Computed values

Compound, Space group, System, Method, Remark, Result, experiment
RbMgBi, P4/nmm, -2.25% biaxial strain in the (110) plane, HSE06, -, "calculated direct gap E_g,dir 1.035 eV; strain-induced change in total energy 5.281 meV per atom; direction-averaged in-plane stress σ_ip (positive for tension) -1.105 GPa", -
ZnSiN₂, R3̄m, uniaxial [0001] strain of +0.5%, WC, -, "calculated direct gap E_g,dir 2.796 eV", -
InGa₃N₄, P4̄m2, -, OFR2, -, "calculated direct gap E_g,dir 0.825 eV", "In0.25Ga0.75N (alloy, wurtzite, P63mc): band gap = 2.71 eV (film, spectroscopic ellipsometry)"
In₆P₃SbAs₂, Cm, -, HSEsol, -, "calculated direct gap E_g,dir 0.322 eV", -
NaInZrSe₃, P2₁/m, -, HSE06, -, "calculated direct gap E_g,dir 1.111 eV", -
Lu₄S₄TeSe, C2/m, constrained to the Y₄S₄TeSe lattice, HSE06, -, "calculated direct gap E_g,dir 2.970 eV", -
Ga₂S₂Te, Cc, uniaxial [100] strain of +1.5%, B1WC, -, "calculated direct gap E_g,dir 2.679 eV", -
Rb2KTlI4, P2/m, -, DSH+SOC, -, "calculated direct gap E_g,dir 5.260 eV", -
H2HgNCl, Pmma, -1% uniaxial strain along [010], GW (G0W0@HSE06), -, "calculated direct gap E_g,dir 5.250 eV", -
HfSiO4, I41/amd, -2% biaxial strain in the (110) plane, mBJ, -, "calculated direct gap E_g,dir 7.369 eV", -
HgZnSeS, Cc, -, HSE06, -, "calculated direct gap E_g,dir 1.224 eV", -
Ca4PSbBr2, P2/m, -, HISS, -, "calculated direct gap E_g,dir 1.809 eV", -
SnSi₄C₃Ge₂, Cm, -, HSE12, doubtful, "calculated direct gap E_g,dir 0.561 eV", -
In4Al2AsSb5, P3m1, "+2% biaxial strain in the (0001) plane, other dimensions held", HSE06, -, "calculated direct gap E_g,dir 0.217 eV; strain-induced change in total energy 9.349 meV per atom; direction-averaged in-plane stress σ_ip (positive for tension) 2.258 GPa", -
3R-MoS₂, R3m, +1.2% [11̄00]/[0001] shear strain, rVV10, -, "calculated direct gap E_g,dir 1.609 eV", -
InAl₄SbAs₄, R3m, "+1% (112̄0) biaxial strain, out-of-plane dimension fixed", rVV10, -, "calculated direct gap E_g,dir 0.300 eV", -